Computed values

Ge<sub>3</sub>Si (P2<sub>1</sub>/m), neutral Ge-on-Si antisite (Ge<sub>Si</sub>), 32-atom cell by DFT (r2SCAN) => theoretical widest gap near the Fermi level 0.258 eV, theoretical gap between filled and empty levels 0.258 eV
In<sub>4</sub>Ga<sub>3</sub>As<sub>7</sub> (Cm), Al at the In position (Al<sub>In</sub>) (site 3 of 4), 1 in 12 by r2SCANh => theoretical widest gap near the Fermi level 0.887 eV, theoretical gap between filled and empty levels 0.887 eV
InAl3P2Sb2 (Cmm2), neutral Sb-on-In antisite, 32-atom cell by hybrid DFT (HSE06) => theoretical widest gap near the Fermi level 0.594 eV, theoretical gap between filled and empty levels 0.594 eV
In2GaP3 (Cm) by hybrid DFT (HSE06) => theoretical widest gap near the Fermi level 1.603 eV, theoretical gap between filled and empty levels 1.603 eV
BeZn<sub>3</sub>Se<sub>4</sub> (P-43m) by r2SCAN0 => theoretical widest gap near the Fermi level 4.021 eV, theoretical gap between filled and empty levels 4.021 eV
In<sub>2</sub>Al<sub>9</sub>GeAs<sub>2</sub>Sb<sub>10</sub> (Cm), far pair by DFT (r2SCAN) => theoretical widest gap near the Fermi level 0.382 eV, theoretical gap between filled and empty levels 0.000 eV
MgLa<sub>2</sub>SnO<sub>6</sub> (R-3), Zr at the La position (Zr<sub>La</sub>), 1 in 6 by hybrid DFT (HSE06) => theoretical widest gap near the Fermi level 2.524 eV, theoretical gap between filled and empty levels 1.168 eV, net spin moment of the cell 1 μB, largest spin moment on one atom 0.351 μB
yttrium fluoroselenide (P4/nmm), neutral vacancy on the F sublattice (V<sub>F</sub>), 24-atom cell by DFT-PBEsol (remark: doubtful: the moment doesn't fit the electron count, so bands are partly filled on this k-mesh) => theoretical widest gap near the Fermi level 0.349 eV, theoretical gap between filled and empty levels 0.000 eV
Rb2SiS3 (C2/m), K substituting for Rb (5-fold site), 1 in 12 by hybrid DFT (HSE06) => theoretical widest gap near the Fermi level 3.924 eV, theoretical gap between filled and empty levels 3.924 eV
GaSe (P-6m2) by DSH => theoretical widest gap near the Fermi level 2.269 eV, theoretical gap between filled and empty levels 2.269 eV [experimental value: band gap 2.0 eV (300 K)]
Ba<sub>2</sub>YAuO<sub>6</sub> (Fm-3m), Se at the O position (Se<sub>O</sub>), 1 in 24 by hybrid DFT (HSE06) => theoretical widest gap near the Fermi level 2.095 eV, theoretical gap between filled and empty levels 2.095 eV
scheelite-type scandium vanadate by hybrid DFT (HSE06) => theoretical widest gap near the Fermi level 4.117 eV, theoretical gap between filled and empty levels 4.117 eV [experimental value: ScVO4 (I41/amd): optical gap 3.49 eV (77 K, lowest band of the luminescence excitation spectrum)]